DFT results

FeIr4Co3 (space group C2/m), substitutional Ni impurity at the Ir site, 1 in every 16 substituted by DFT-PBEsol (remark: doubtful: it relaxed to a cell whose proportions differ from the given one's by over 8%) => density of states N(E) averaged over approximately EF ± 0.4 eV 1.326 states/eV per atom, spin polarization P close to the Fermi level 1.05 %, net μ_spin per cell 16.52 μB, largest atomic spin magnetic moment 2.174 μB
(11-20)-oriented Ga4NP3 surface (space group P3m1), film thickness 3.7 Å by DFT-HSE06 => electron affinity 3.08 eV
(100)-oriented MgZrTiO5 surface (space group C2/m), film thickness 10.0 Å by DFT-r2SCAN => surface energy σ 1.45 J/m^2
BaMg2InGa (space group I4mm), neutral Ba-on-Mg antisite, 25-atom cell, from the pure elements by MS-PBEl (remark: doubtful: it includes the strain energy of another functional's geometry) => energy of formation 1.25 eV
(11-20)-oriented Ru2CoNi2Al3 surface (space group R3m), film thickness 4.1 Å by DFT-PBEsol => WF 4.81 eV
Mn3WO6 (space group R-3) by r²SCAN+rVV10 (remark: not the ground state) => largest atomic spin magnetic moment 4.487 μB, median energy of optical excitations 4.873 eV; vs experiment: Mn3WO6 (Ni3TeO6-type, R3): ordered moment 4.2 μB (for Mn, 5 K, neutron powder diffraction)
Cd5B3O9F (space group Cm), neutral Cd vacancy (next to 2 F and 4 O), 36-atom cell, from the pure elements by DFT-r2SCAN => energy of formation 5.52 eV
Zr2TiS3Se3 (space group R3) by PET-OMat-S+D3(BJ) (machine-learned potential) => formation enthalpy -1.41 eV atom⁻¹
antifluorite Li2S, neutral interstitial H, calculated in a cell of 48 atoms by DFT (LDA) => net μ_spin per cell 1 μB, largest atomic spin magnetic moment 0.173 μB
TiCu3Ag5 (space group Imm2) by PET-OMat-S (machine-learned potential) => modulus of rigidity (Hill average) 24.64 GPa, polycrystalline Young's modulus (Hill) 68.67 GPa, highest zone-center phonon frequency of the computed cell 222.5 cm⁻¹, alloy formation enthalpy from the I4/mmm parent compounds TiCu8 and TiAg8 83.35 meV/atom, νH 0.393, polycrystalline longitudinal sound velocity 3.922 km s⁻¹
(100)-oriented YMnNiGe2 surface (space group I-4m2), film thickness 6.0 Å by DFT-HSE06 (remark: doubtful: it includes the strain energy of another functional's geometry) => surface energy σ 1.59 J/m^2
Ni9SiSb2 (space group P4/mmm), neutral Sb vacancy, calculated in a cell of 48 atoms by DFT-r2SCAN => avg. 1NN radial relaxation around the defect (+ outward, − inward) -0.061 Å, maximum host-atom displacement 0.074 Å
Ta3Nb4C2N5 (space group P3m1) by DFT (LDA) => density of states N(E) averaged over approximately EF ± 0.4 eV 0.376 states/eV per atom
La2RuN3 (space group Immm), substitutional O impurity at the N site (next to 2 Ru), 1 in every 15 substituted by DFT-r2SCAN => ΔE_sub -3.07 eV
ordered Ga0.8Al0.2P0.2Sb0.8 (space group R3m) by OFR2 (remark: doubtful: it includes the strain energy of another functional's geometry) => formation enthalpy -0.21 eV atom⁻¹
Zr3C2 (space group R-3m), neutral Zr vacancy (6-fold site), 35-atom supercell, C-rich conditions by DFT-HSE06 (remark: doubtful: it includes the strain energy of another functional's geometry) => energy of formation 6.45 eV
RbNaCdO2, slab cut parallel to the (001) plane, roughly 7 angstroms thick, using the ordered phase's crystallographic axes by DFT-PBEsol => cell parameter a 7.443 Å, lattice parameter b 10.02 Å, average nearest-neighbor distance 2.242 Å, distance between the outermost atomic planes 5.835 Å
MgCdZnTe3, slab cut parallel to the (010) plane, roughly 9 angstroms thick, using the ordered phase's crystallographic axes by DFT-PBEsol => ionization potential (IP) 5.46 eV
NaP2SbS6 (space group P2_1), substitutional As impurity at the P site (site 1 of 2), 1 in every 8 substituted by DFT-PBEsol => ΔE_sub 1.02 eV
Zr2Fe8SiGe3 (space group Amm2) by MACE-MPA-0 (machine-learned potential) => modulus of rigidity (Hill average) 45.73 GPa, polycrystalline Young's modulus (Hill) 125.3 GPa, highest zone-center phonon frequency of the computed cell 359.7 cm⁻¹, alloy formation enthalpy from the P42/mnm parent compounds ZrFe4Si2 and ZrFe4Ge2 2.385 meV/atom, νH 0.370, polycrystalline longitudinal sound velocity 5.352 km s⁻¹
TiNb7Al4C4 (space group P3m1) by r²SCAN+SOC => density of states N(E) averaged over approximately EF ± 0.4 eV 0.355 states/eV per atom
SrNi2Sb2 (space group P4/nmm) by DFT-PBEsol => formation enthalpy -0.56 eV atom⁻¹
Ba2Au3AgGa4 (space group C222), substitutional La impurity at the Ba site, 1 in every 6 substituted by DFT-HSE06 => ΔE_sub -0.70 eV
Ca2Ag5Zn5 (space group Pmmm), substitutional Y impurity at the Ca site (next to 10 Ag and 8 Zn), 1 in every 4 substituted by DFT-r2SCAN => cell parameter a 4.474 Å, lattice parameter b 5.303 Å, lattice parameter c 9.434 Å, average nearest-neighbor distance at the 18-coordinate dopant site 3.370 Å, relative change in mean atomic volume -0.678 %
BaPtAl6 (space group P4/mmm), neutral Al-on-Pt antisite, 32-atom cell, from the pure elements by DFT-HSE06 (remark: doubtful: it includes the strain energy of another functional's geometry) => energy of formation 3.20 eV
(110)-oriented ZnSnBi2 surface (space group I-42d), film thickness 9.1 Å by DFT-r2SCAN => electron affinity 4.26 eV
PdAgF4, slab cut parallel to the (100) plane, film thickness ca. 11 Å, Miller indices {110} in the underlying tetragonal lattice, Cl substitution at the outermost F positions by DFT-HSE06 => density of states N(E) averaged over approximately EF ± 0.2 eV 0.320 states/eV per atom
HfZrCN (space group I-4m2) by r²SCAN+SOC => density of states N(E) averaged over approximately EF ± 0.2 eV 0.220 states/eV per atom
MgY4Ag5 (space group P4/mmm), neutral Ag self-interstitial, supercell size: 40 atoms, reference: pure elements by PET-MAD-S 1.6 (machine-learned potential) => energy of formation 1.65 eV
CrSnO2 (space group R-3m), S substituting for O, 1 in 14 by DFT-r2SCAN => cell parameter a 3.081 Å, lattice parameter c 20.07 Å, average nearest-neighbor distance at the 3-coordinate dopant site 2.289 Å, relative change in mean atomic volume 3.786 %
Mg4RhCu3 (space group P4/mmm), substitutional Au impurity at the Rh site, 1 in every 4 substituted by r²SCAN+rVV10 => ΔE_sub -0.20 eV
MnCoPd6 (space group P4/mmm), neutral Pd vacancy (next to 4 Co and 8 Pd), calculated in a cell of 32 atoms by DFT-HSE06 => density of states N(E) averaged over approximately EF ± 0.4 eV 0.496 states/eV per atom, spin polarization P close to the Fermi level -45.51 %, net μ_spin per cell 33.18 μB, largest atomic spin magnetic moment 4.462 μB